Calculated properties

DFT-LDA gives a sheet of In4SeS3 (remark: doubtful: it includes the strain energy of another functional's geometry) an energy of formation of -0.52 eV/atom.

PET-OMat-S (machine-learned potential) gives PdAuCu2Sn2 in Imma an energy of formation of -0.17 eV/atom.

SG4 gives δ′-Ti2N in I41/amd (remark: doubtful: it includes the strain energy of another functional's geometry) an energy of formation of -1.41 eV/atom. As measured, Ti2N (P42/mnm) has a formation enthalpy of -397.4 kJ/mol (handbook value quoted as experimental).

HSE06 hybrid DFT predicts that platinum arsenide (PtAs) in P6_3/mmc (remark: doubtful: it includes the strain energy of another functional's geometry) has an energy of formation of -0.34 eV/atom.

rMS-RPBEl predicts that Hg2SiS4 in I-42m (remark: doubtful: it includes the strain energy of another functional's geometry) has an energy of formation of -0.30 eV/atom.

r2SCAN meta-GGA predicts that lutetium copper oxide (LuCu2O4) in I4_1/a has an energy of formation of -1.91 eV/atom.

HSE06 hybrid DFT predicts that LaGaAl3 in I4mm (remark: doubtful: it includes the strain energy of another functional's geometry) has an energy of formation of -0.49 eV/atom.

mBEEF predicts that rubidium silver chloride (Rb2AgCl7) in C2/m (remark: doubtful: it includes the strain energy of another functional's geometry) has an energy of formation of -1.14 eV/atom.

DFT-LDA gives Mg4Bi2N in I4/mmm (remark: doubtful: it includes the strain energy of another functional's geometry) an energy of formation of -0.58 eV/atom.

r2SCAN+D3(BJ) predicts that Ru3PtGa4 in R-3m (remark: doubtful: it includes the strain energy of another functional's geometry) has an energy of formation of -0.49 eV/atom.

DFT (PBEsol) gives Ga5P4Sb in Cm an energy of formation of -0.32 eV/atom.

MS-PBEl gives yttrium niobium nitride (Y4NbN5) in I4 (remark: doubtful: it includes the strain energy of another functional's geometry) an energy of formation of -1.51 eV/atom.

HSE06 hybrid DFT predicts that Au4Cu in I4/mmm (remark: doubtful: it includes the strain energy of another functional's geometry) has an energy of formation of -0.03 eV/atom.

rev-vdW-DF2 gives an isolated sheet of bismuth scandium telluride (BiScTe3) in R3m (1 layer) an energy of formation of -0.28 eV/atom.

HSE06 hybrid DFT predicts that scandium rhodium copper silicide (ScRhCuSi2) in I-4m2 (remark: doubtful: it includes the strain energy of another functional's geometry) has an energy of formation of -0.81 eV/atom.

DFT (PBEsol) gives titanium gallium oxide (TiGa3O6) in R3 an energy of formation of -2.12 eV/atom.